Computed values

When ZrSe2Br2 in C2/m (-3.6% biaxial (001) strain at constant perpendicular cell length) is calculated with HSE06+D3, the lowest zone-centre optic mode frequency (negative when imaginary) is 61.23 1/cm.
When ZrSe2S6 in C2/m is calculated with rVV10, the hole effective mass (harmonic mean over directions) is 0.317 m_0.
When ordered Al1.5In0.5S3 in Cm (+2% isotropic strain within the (001) plane) is calculated with r2SCAN, the static dielectric constant is 6.6.
We ran PET-MAD-S 1.6+D3(BJ) (machine-learned potential) on Cd3ZnSTe3 in P3m1 and found that its lowest zone-centre optic mode frequency (negative when imaginary) is 25.45 1/cm, its average κL at room temperature is 3.522 W/mK, its 300 K lattice thermal conductivity (LTC) transverse to the c axis is 3.925 W/mK, its c-axis phonon thermal conductivity κph at room temperature is 2.717 W/mK and its Tr(κL)/3 at room temperature with zero isotopic mass variance is 3.581 W/mK.
We ran rVV10 on PtNb2S4Se2 in C2/m and found that its atomic volume is 20.9 Å^3/atom.
We ran r2SCAN on CrRh4 in I4/m (+1% uniaxial strain along [100], other dimensions held) and found that its calculated band gap is 0.00 eV.
We ran PBEsol on Tl3TaTe4 in I-43m and found that its CBM effective mass is 0.57 m_0.
When Ni4N in Pm-3m (-0.8% biaxial strain in the (001) plane) is calculated with r2SCAN, the total magnetic moment per atom is 0.38 μB per atom.
We ran PBEsol on La4CSeS2 in P2/m (remark: without LO-TO splitting) and found that its highest optical phonon frequency at Γ is 327 1/cm.
When Y2RuFeZn in Imm2 is calculated with PET-OMat-S (machine-learned potential), the lowest zone-centre optic mode frequency (negative when imaginary) is 108.6 1/cm.
We ran LDA on GaAl3PSb3 in Cm and found that its formation enthalpy is -0.21 eV/atom.
When LuMgNO in P4/mmm (+1% isotropic strain within the (110) plane) is calculated with r2SCAN, the atomic volume is 12.0 Å^3/atom.
We ran r2SCAN on chalcopyrite AgGaSe2 in I-42d (+1.6% strain applied along the [110] axis) (remark: without LO-TO splitting) and found that its highest optical phonon frequency at Γ is 241 1/cm. Measurements on unstrained AgGaSe2 (I-42d) find a highest zone-centre phonon of 252.1 cm⁻¹ (polarised infrared spectroscopy).
When monoclinic Cu2GeS3 in Cc (+0.5% isotropic strain within the (010) plane) is calculated with PBEsol, the lowest zone-centre optic mode frequency (negative when imaginary) is 66.95 1/cm.
When NiAgZn5 in P4/mmm is calculated with PBEsol, the atomic volume is 14.5 Å^3/atom.
We ran r2SCAN on CsHSe3 in P2_1 and found that its Se-site bond distance averaged over the first neighbor shell is 2.163 angstrom.
We ran PBEsol on Sc2ZrN2 in Immm (remark: without LO-TO splitting) and found that its highest optical phonon frequency at Γ is 527 1/cm.
When LiZrIrPb in F-43m is calculated with HSE06, the atomic volume is 17.3 Å^3/atom.
We ran r2SCAN on Ag5PdSn2 in I4/mmm and found that its DOS within ~0.4 eV of EF is 0.334 states/eV per atom and its highest Γ-point phonon frequency of the simulation cell is 161.7 1/cm.
We ran WC on CoNiAs in P4/nmm (remark: doubtful: the average over energy may be far from the value at the Fermi level itself, and can even change the other way) and found that its DOS within ~0.4 eV of EF is 0.609 states/eV per atom.
When Ba2LuBiO6 in Fm-3m is calculated with r2SCAN, the atomic volume is 15.5 Å^3/atom.
When Mg2Ga3AlO8 in R3m (-0.75% isotropic strain within the (0001) plane) is calculated with PBEsol, the calculated Eg^dir is 3.209 eV.
When SrLaAu2P2 in P-3m1 is calculated with HSE06, the DOS within ~0.2 eV of EF is 0.288 states/eV per atom, the Hill-averaged shear modulus GH is 46.05 GPa, the aggregate Young's modulus Y (VRH) is 116.4 GPa, the elastic tensor component C11 is 174.5 GPa, the elastic tensor component C12 is 63.49 GPa and the elastic tensor component C13 is 43.16 GPa.
When WPt2Ni in I-4m2 is calculated with r2SCAN, the density ρ is 18.60 g/cm³, the avg. NN distance rNN is 2.679 angstrom, the unit-cell parameter a is 3.788 angstrom, the lattice parameter c is 7.872 angstrom and the average of the 12 shortest interatomic distances from the W site is 2.714 angstrom.
When NiAu3 in P4/mmm is calculated with r2SCAN+rVV10, the calculated band gap is 0.00 eV.
When InSbSe in Pm is calculated with r2SCAN+D3(BJ), the unit-cell parameter a is 6.806 angstrom, the b-axis lattice constant is 4.074 angstrom, the lattice parameter c is 7.579 angstrom, the density ρ is 5.214 g/cm³, the avg. NN distance rNN is 2.700 angstrom and the avg. distance from In to its 4 NNs is 2.690 angstrom.
When Mg2In in Immm is calculated with PET-OMat-S (machine-learned potential), the Hill-averaged shear modulus GH is 15.51 GPa, the aggregate Young's modulus Y (VRH) is 41.12 GPa, the Poisson's ratio (Voigt–Reuss–Hill average) is 0.326, the longitudinal sound speed in the polycrystalline material is 3.919 km/s, the polycrystalline transverse sound velocity is 1.992 km/s and the θD from the mean sound velocity is 233.2 K.
We ran MS-B86bl on scheelite-type ScVO4 (+0.75% isotropic strain within the (001) plane) and found that its strain-induced change in total energy is 0.893 meV atom⁻¹ and its mean in-plane stress σ∥ (positive = tensile) is 2.345 GPa.
We ran r2SCAN on Mg4Pb2Se5S in C2/m and found that its hole effective mass (harmonic mean over directions) is 0.367 m_0, its highest Γ-point phonon frequency of the simulation cell is 307.6 1/cm and its energy relative to the composition-weighted average of Mg2PbS3 and Mg2PbSe3 in their P-3m1 forms is 3.196 meV atom⁻¹.
When TiW in Fd-3m is calculated with PET-OMAD-S (machine-learned potential) (remark: without LO-TO splitting), the highest optical phonon frequency at Γ is 270 1/cm.
When K2Ag2ThS4 in C2/m (+0.8% strain applied along the [100] axis) is calculated with HSE06, the longest Ag bond length in the first coordination shell is 2.931 angstrom and the average transverse strain is -0.170 %.
When Ti7MnGe4 in C2/m is calculated with PBEsol, the DOS within ~0.4 eV of EF is 0.725 states/eV per atom.